crystal, space group, case, theory, remark, result, lab value
ordered Ni2Ge0.5Si0.5, P2_1/m, -, DFT (r2SCAN), -, magnetic moment 0.00 μ_B/atom, -
O4 Sb1 Tl1, P2_1/c, -, an optimally tuned hybrid (PBE-based), -, tuned fraction of short-range exact exchange 19.4 %; position variance ⟨r²⟩ − ⟨r⟩² of the tuning Wannier function 0.94 Å², -
ordered Sr0.5Ca0.5HfO3, R3, -, evGW0, -, computed energy band gap 7.06 eV, -
Cs1 Lu1 O8 W2, P-3m1, -, DFT (r2SCAN), -, energy gain on self-trapping of an excess electron 0.80 eV; depth of the electron polaron state below the conduction band minimum 2.29 eV; energy level below the CBM of an electron self-trapped on W 2.29 eV, -
Cd1 O6 Sr2 Te1, P2_1/c, -, DFT (r2SCAN), -, computed energy band gap 2.56 eV, "band gap 3.8 eV (powder, diffuse reflectance)"
Mg2TiO3, R3m, (10-17) surface, DFT (r2SCAN), may be polar, γ_surf 1.49 J m⁻², -
TlTa6W2Si8N20, P-6m2, -, DFT (PBEsol), -, G 59 GPa; elastic modulus 152 GPa, -
Br1 Ce1 Te1, Pnma, -, r2SCAN+rVV10, the magnetic order is undecided, magnetic moment 0.33 μ_B/atom, -
Fe5 Sn1 Y1, P4/nmm, -, DFT (r2SCAN), -, formation energy per atom -0.13 eV atom⁻¹, -
NbBO4, I41/amd, -, r2SCAN+rVV10, -, bulk modulus B_0 286 GPa, -
Bi1 Sb4 Te2, R-3m, face: (0 0 1), r2SCAN+D4, -, weighted surface energy of the Wulff shape 0.34 J m⁻²; largest {hkl} Wulff area fraction 36 %; equilibrium crystal shape (ECS) flatness 1.33; crystal elongation from the Wulff construction 1; sphericity of the equilibrium crystal shape 0.93; formation energy at a particle size of 5 nm 0.011 eV atom⁻¹, -
ordered Hg0.5Cd0.5SiAs2, I-4, -, hybrid DFT (HSE06), -, computed energy band gap 0.97 eV, -
Ga3 Ho6 Ni13, Cmcm, -, DFT (r2SCAN), 4f moments left out; the magnetic order is undecided, site magnetic moment (max.) 0.33 μB; J_s 0.02 T; Fermi-level spin polarization magnitude 3 %; energetic preference for ferromagnetism over the lowest-lying alternative ordering 0.0 meV per magnetic atom, -
Ag4 At1 Cd7 Cu1 In4 Se15, P1, -, HSEsol, -, V/N 27.6 Å³/atom, -
Co1 Ga2 Nb5(111), I4/mcm, -, DFT (r2SCAN), -, vacuum work function 4.21 eV, -
S6 Ta3 Zn1, P6_322, -, DFT (r2SCAN), -, calculated density 7.35 g cm⁻³; E_hull (compound itself excluded from the hull) 12 meV per atom; cohesive energy E_c 5.48 eV atom⁻¹; N(E_F) 0.28 per eV per atom, -
Al5 As9 In4, I-4m2, "start: r²SCAN, carriers: holes", "G0W0@r2SCAN, with spin-orbit coupling where it matters, at 300 K", -, "m*_DOS (holes, G0W0) 0.50 mₑ", -
ZnAlCrSe4, Imma, -, hybrid DFT (HSE06), -, computed energy band gap 1.84 eV, -
Be1 Cu1 Rb1 Te2, Cmme, -, r2SCAN+rVV10, -, V/N 25.9 Å³/atom, -
Ac3O4, P-31m, -, DFT (r2SCAN), -, calculated density 8.69 g cm⁻³; E_hull (compound itself excluded from the hull) 35 meV per atom; cohesive energy E_c 6.53 eV atom⁻¹, -
Al2 Cu1 Rh1, Fm-3m, -, r2SCAN+rVV10, -, bulk modulus B_0 177 GPa, -
α-germanium selenide, -, -, "the study of doping limits (r2SCAN+rVV10, against HSE06's band edges)", -, n-type doping limit (E_CBM − E_F) 0.46 eV, -
Ta4VSi3, I4/mcm, -, DFT (PBEsol), -, calculated density 11.93 g cm⁻³; E_hull (compound itself excluded from the hull) 34 meV per atom; N(E_F) 0.45 per eV per atom, -
Ta8W7Au6, C2/m, (001) surface, the study of adsorption in HSE06 (starting from r2SCAN's structures), -, H adsorption energy (HSE06) 0.00 eV, -